Calculations on orthorhombic SnGe (Fmmm) (+4.5% biaxial strain in the (001) plane) with GGA-PBE yield a maximum distance from Sn to its first-shell neighbors of 3.317 Å and a lattice strain perpendicular to the (001) planes of -6.361 %. Calculations on CdZrO3 (R3c) (-3% uniaxial strain along [1-100]) with GGA-PBEsol yield a lattice parameter a of 5.439 Å, a cell length c of 14.66 Å, a density of 6.543 g/cm^3, a mean NN distance of 2.077 Å, a d_min(Cd–first shell) of 2.201 Å and a maximum distance from Cd to its first-shell neighbors of 2.517 Å. Calculations on tetragonal Mn4AuZn3 (P4/mmm) (+1% uniaxial strain along [100], other dimensions held) with GGA-PBEsol yield an average DOS within approximately ±0.2 eV of the Fermi level of 0.614 states/eV per atom, a spin polarization around the Fermi energy of -34.88 % and a maximum spin magnetic moment on a single atom of 3.801 μ_B. With DFT-LDA, we obtain for AlB2-type ScB2 (P6/mmm) an average volume per atom of 9.5 Å³ per atom. In experiments on it, the volume is 10.08 Å³/atom (diffraction). Calculations on trigonal Au3Pd2Cu2Al2 (P3m1) (+1.5% uniaxial strain along [0001], other dimensions held) with GGA-PBEsol yield an average DOS within approximately ±0.2 eV of the Fermi level of 0.346 states/eV per atom, an energy difference ΔE with respect to the unstrained lattice of 2.149 meV/atom and a uniaxial stress (tension positive) of 3.067 GPa. Calculations on 3R-CuRhO2 (-0.8% uniaxial strain along [1-100]) with GLLB-SC (remark: doubtful) yield a me* of 0.57 mₑ. With GGA-PBEsol, we obtain for tetragonal TaIrAl2 (I-4m2) a lattice parameter a of 3.865 Å, a cell length c of 8.091 Å, a density of 11.73 g/cm^3, a mean NN distance of 2.733 Å, a d_min(Al–first shell) of 2.733 Å and a maximum distance from Al to its first-shell neighbors of 2.798 Å. With GGA-PBEsol, we obtain for a 2D slab of CdGeI6 (+1.6% biaxial strain in its plane) an energy difference ΔE with respect to the unstrained lattice of 1.750 meV/atom and a mean in-plane 2D stress (positive = tensile) of 0.339 N/m. Calculations on rocksalt CsI (+3% biaxial strain in the (001) plane) with GGA-PBE yield an average volume per atom of 63.9 Å³ per atom. Measurements on unstrained CsI (Pm-3m) find a volume of 47.62 Å³/atom (diffraction). With HSE06@PBE, we obtain for trigonal CaMg2Bi2 (P-3m1) (+3% uniaxial strain along [0001], other dimensions held) a calculated band-gap energy of 1.07 eV. With MACE-MPA-0 (machine-learned potential), we obtain for tetragonal Mg2Co3Ni3C2 (P-4m2) (+3% biaxial strain in the (001) plane) an energy difference ΔE with respect to the unstrained lattice of 18.37 meV/atom and a mean in-plane stress σ∥ (positive = tensile) of 8.437 GPa. With SevenNet-l3i5 (machine-learned potential), we obtain for Zr2Ta2WRe (C2/m) a G_Hill of 47.68 GPa and an isotropic Young's modulus in the Voigt–Reuss–Hill (VRH) scheme of 132.4 GPa. With PET-OMat-S (machine-learned potential), we obtain for InGaAlP3 (P3m1) a formation energy of -0.40 eV atom⁻¹. Calculations on trigonal Cd2ZnTe3 (P3m1) (P3m1 order with 33% unlike pairs) with r2SCAN meta-GGA yield a calculated Eg (direct) of 1.075 eV. With GGA-PBEsol, we obtain for rhombohedral VNiSi4 (R-3m) (on the lattice of TiNiSi4) a calculated band-gap energy of 0.00 eV. With GGA-PBEsol, we obtain for cubic Cd3PdN (Pm-3m) a density of 8.654 g/cm^3, a mean NN distance of 2.407 Å, a lattice parameter a of 4.445 Å and an average Cd-site bond length (2 nearest neighbors) of 2.222 Å.